Simulation summary

Within r2SCAN+D3(BJ), solid hydrogen peroxide (HO) (at 4 gigapascals) (remark: without LO-TO splitting) is found to have a highest phonon wavenumber at q = 0 (without LO–TO splitting) of 3283 cm^-1. kotulskite (PdTe) ((101̄0) biaxial strain, ε = -2.4%) was studied in HSE, where its calculated band gap equals 0.00 eV. Measurements on unstrained PdTe (NiAs type, P63/mmc) find a band gap of 0 eV (a metal, no gap). NaLa₂TaO₆ (space group P2₁/c) (uniaxially strained by +1% along [100]) was studied in GGA-PBEsol, where its calculated E_g^dir equals 4.099 eV. Cs₃RbN₆Br₂ (space group P4) (with the lattice vectors of Cs₃RbN₆I₂) was studied in r²SCAN, where its static relative permittivity equals 8.8. Within r²SCAN, CuPt-type InGaP₂ ((101̄0) biaxial strain, ε = +2%) is found to have a volume per atom of 23.6 Å^3/atom. Zn4NiAu (space group P4/mmm) was studied in r²SCAN, where its volume per atom equals 13.7 Å^3/atom. WMoS₄ (space group P6̄m2) (uniaxially strained by -2% along [112̄0]) was studied in DFT-LDA, where its calculated E_g^dir equals 1.575 eV. When unstrained Mo0.5W0.5S2 (alloy, 2H, P63/mmc) is measured, the smallest direct gap is 1.94 eV (80 K, reflectance spectroscopy). Within HISS, CsCl-type RhIn ((110) biaxial strain, ε = +1.6%) is found to have a calculated band gap of 0.00 eV. Within r²SCAN, Mg₄SSe₃ (space group Pm3̄m) (at 12 gigapascals) is found to have a length of lattice vector a of 5.169 Å, a calculated density of 4.403 g/cc, an average nearest-neighbor distance of 2.585 Å, a minimum first-shell coordination distance d_min of S of 2.585 Å, a first-shell S bond distance (max.) of 2.585 Å and a ΔV/V_0 of -12.30 %. Within HSE, Sn₅GeSi₄C₂ (space group Cm) ((001) biaxial strain, ε = -2%) is found to have an energy difference ΔE with respect to the unstrained lattice of 11.15 meV atom⁻¹ and a mean in-plane stress (negative in compression) of -4.232 GPa. Within GGA-PBEsol, Cs₂CaI₃Cl (space group Immm) is found to have a G_Hill of 5.79 GPa, a VRH-averaged elastic modulus E of 15.32 GPa, a largest normal-mode wavenumber at the simulation cell's Brillouin-zone center of 263.4 cm^-1, an excess enthalpy over a mechanical mixture of I4/mmm Cs₂CaI₄ and I4/mmm Cs₂CaCl₄ of -14.47 meV atom⁻¹, a Poisson's ratio (Voigt–Reuss–Hill average) of 0.324 and a polycrystalline longitudinal sound velocity of 2.400 km s⁻¹. AlSnS₂ (space group I4/mcm) was studied in AM05, where its volume per atom equals 23.3 Å^3/atom.